First-principles data

PBEsol run on Ba3ZrHf2O9 in P4/mmm, No. 123 finished: ΔHf = -3.49 eV atom⁻¹
PBEsol run on Rh3Si2 in P-3m1, -1% biaxial strain in the (0001) plane (remark: without LO-TO splitting) finished: maximum zone-center phonon frequency (no LO-TO splitting) = 385 cm^-1
LDA run on Sr2ZrGeO6 in Amm2, No. 38 finished: mh* (harmonic average over directions) = 1.443 m_0
PBEsol run on CsLaMoO5 in P4/nmm, No. 129, at a pressure of 9 GPa finished: computed bandgap = 3.08 eV
LDA (VWN) run on TiTaSi4 in F222, No. 22 finished: computed bandgap = 0.00 eV
PBEsol run on Ba2ZrTiO6 in P4/mmm, No. 123, uniaxial strain ε = -1% along [110] finished: mean transverse strain ε_trans = 0.242 %
PBE0 run on WMoSTe3 in P3m1, No. 156, +2.4% [11-20]/[0001] shear strain finished: computed minimum direct band gap = 1.775 eV
PBE+D3(BJ) run on NaInTe2 in I4/mcm, No. 140, at a pressure of 1 GPa finished: electron effective mass = 0.20 m_0
PBE+D3(BJ) run on Zn3S2Se in P3m1, -4.5% biaxial strain in the (0001) plane, other dimensions held finished: elastic strain energy = 46.14 meV per atom, avg. in-plane stress (+ = tension) = -8.764 GPa
revPBE run on Mo3W5N8 in Cm, No. 8 (remark: doubtful: it includes the strain energy of another functional's geometry) finished: ΔHf = -0.14 eV atom⁻¹
PBEsol run on Zr3N2O3 in Cmcm, No. 63, uniaxial strain ε = -0.5% along [001] finished: computed bandgap = 2.83 eV
PBE run on bismuth oxide iodide (BiOI), ultrathin sheet, uniaxial strain of +2% parallel to the shortest primitive vector finished: electron affinity = 4.92 eV
PBE run on GaAlP2 in Cm, No. 8, uniaxial strain ε = -1.5% along [010] finished: maximum first-shell bond length around aluminum = 2.381 Å, mean transverse strain ε_trans = 0.347 %
HSE06@PBE run on LiLaSn2O6 in I-42m, No. 121 finished: computed bandgap = 3.44 eV
PBE+D3(BJ) run on 1T-tin disulfide finished: lattice parameter a = 3.667 Å, lattice parameter c = 5.797 Å, D_calc = 4.497 g cm⁻³, mean nearest-neighbour (NN) spacing = 2.582 Å [expt.: a = 3.638, c = 5.88 Å (CdI2 (brucite) type, one-layer hexagonal, single crystal, 300 K, single-crystal X-ray diffraction), density 4.5 g/cm³ (288 to 298 K)]
PBEsol run on Cs2BaTiS4 in P-3m1, No. 164 finished: magnetic moment = 0.08 Bohr magnetons per atom
PBE+D3(BJ) run on Mo2S3Se in P-3m1, P-3m1 order with 20% unlike pairs finished: ΔHf = -0.92 eV atom⁻¹
PBEsol0 run on HfSnS2Se2 in P3m1, No. 156, under biaxial strain of -4.5% in the (0001) plane finished: computed minimum direct band gap = 2.436 eV
revTPSS run on CaCuOS in Cmcm, No. 63 (remark: doubtful: it includes the strain energy of another functional's geometry) finished: ΔHf = -1.36 eV atom⁻¹
PBE run on Co7Si4 in P-6m2, No. 187, spin-restricted (remark: doubtful: the average over energy may be far from the value at the Fermi level itself, and can even change the other way) finished: density of states within about 0.4 eV of the Fermi energy = 1.110 states/eV per atom
PBE run on AlBP2 in Pm, No. 6 finished: lattice parameter a = 6.208 Å, unit-cell parameter b = 3.529 Å, lattice parameter c = 8.848 Å, D_calc = 2.563 g cm⁻³, mean nearest-neighbour (NN) spacing = 2.085 Å, β angle of the conventional unit cell = 90.40 °
MS2 run on Fe2Co2PdNi3 in Pmm2 (remark: doubtful: it includes the strain energy of another functional's geometry) finished: ΔHf = -0.08 eV atom⁻¹
PBEsol run on gallium-I, under biaxial strain of -2.4% in the (001) plane finished: maximum first-shell bond length around gallium = 2.717 Å, ε⊥ (normal to the (001) plane) = 1.939 %
PET-OMat-S (machine-learned potential) run on NaCrP2S7 in C2, No. 5, under biaxial strain of -1.2% in the (001) plane finished: elastic strain energy = 1.345 meV per atom, avg. in-plane stress (+ = tension) = -0.741 GPa